Mg₄GeN₄ [P-1] by DFT (r2SCAN) => incompressibility 136 GPa
Li3BN2 [P42/mnm] by r²SCAN, harmonic => r2SCAN-calculated lowest optical vibrational frequency at Γ (minus sign for imaginary modes) 99 cm⁻¹, highest q = 0 phonon frequency from the analytic part of the r2SCAN dynamical matrix 1724 cm⁻¹, lowest r2SCAN vibrational frequency among modes that double the unit cell (negative for an imaginary mode) -93 cm⁻¹, wavenumber of the largest imaginary mode at the r²SCAN level (written as negative, 0 if absent) -93 cm⁻¹, maximum phonon energy ħω_max (r²SCAN) 1797 cm⁻¹
ScZr₃N [Pm-3m] by DFT (PBEsol) => atomic volume 18.4 Å3/atom
TiGeO4 [I41md] by hybrid DFT (HSE06) => calculated Eg 3.16 eV
ZrTiO4 [P21212] by DFT (r2SCAN) => optical dielectric constant calculated with r2SCAN 5.65
YAP (yttrium orthoaluminate), (001) surface by r²SCAN+rVV10 => surface energy per unit area 2.05 J/m^2
(111) Li₂SrBi₂ surface [P4/nmm] by DFT (r2SCAN) => vacuum work function 3.58 eV
CdSbS2Cl [Pnma] by r²SCAN+rVV10 => atomic volume 23.3 Å3/atom; vs expt.: volume 23.80 Å³/atom (293 K, diffraction)
La₂CoGaO₆ [C2/m] by r²SCAN+rVV10 => atomic volume 11.2 Å3/atom
Lu₂ZrO₅ [Cmcm], temperature: 300, mass of: Lu, mass: 57.8 by Boltzmann equation in r²SCAN, with Lu's mass set to 57.8 => orientation-averaged phonon thermal conductivity at 300 K from the Boltzmann transport equation using r²SCAN and a modified mass for one element 13.02 W/m·K, r2SCAN Boltzmann-transport lattice thermal conductivity κl along the best-conducting direction at 300 K after mass substitution on one element 15.30 W/m·K, lowest directional κL at 300 K (r2SCAN, phonon BTE, mass of one element altered) 10.07 W/m·K, ratio of maximum to minimum directional lattice thermal conductivity at 300 K from the Boltzmann transport equation with r2SCAN and an altered atomic mass for one element 1.52, r2SCAN BTE isotope-pure κph at T = 300 K, averaged over directions, with one element assigned a different mass 13.08 W/m·K, mean relative phonon linewidth at 300 K (BTE, r2SCAN, one element's mass changed) 1.65 %
ZnTi6N4 [P63/mmc] by DFT (r2SCAN) (remark: the magnetic order is undecided) => net spin moment 0.05 Bohr magnetons per atom
Mo₃Se₃I [R-3] by r²SCAN+rVV10 => atomic volume 22.6 Å3/atom
pyrite-type magnesium ditelluride [Pa-3] by an optimally tuned hybrid (PBE-based) => tuned short-range exact-exchange mixing parameter 31.3 %, spread Ω of the Wannier function used in the optimal tuning 3.35 Å²
Hg₃GeI₂ [Cmce] by DFT (r2SCAN) => ε∞ 7.19
Cd₃Ti₂O₇ [Cmc2₁] by DFT (r2SCAN) => shear modulus G 62 GPa, Young's modulus 165 GPa
AcIn₅ [P4/mmm] by DFT (r2SCAN) => net spin moment 0.00 Bohr magnetons per atom
HfNbP [Pnma] by DFT (r2SCAN) => net spin moment 0.00 Bohr magnetons per atom
ordered Ga₀.₂₅Al₀.₇₅Sb [P-43m] by r²SCAN+rVV10 => E_form -0.23 eV/atom
Ag4GeO4 [P42/n] by DFT (r2SCAN) => density 6.90 g/cm³, energy above the convex hull of competing phases -10 meV per atom, energy of cohesion 3.69 eV/atom
TiZn₂Al [P4/mmm] by DFT (r2SCAN) => atomic volume 14.8 Å3/atom
(110) Ti₂Si₂O₇ surface [C2/m], against: water by HSE06, as a correction to r²SCAN => IP (HSE06) 5.82 eV, EA (HSE06) 2.64 eV
(11-21) LaNi₄Cu surface [P-6m2] by DFT (r2SCAN) => vacuum work function 3.74 eV
Cu2S [P43212] by a fit to the RPA's screening (on r²SCAN's bands) => inverse screening radius 1.37 Å⁻¹
Sr₂Cu(BO₃)₂ [P2₁/c] by r²SCAN+U => incompressibility 86 GPa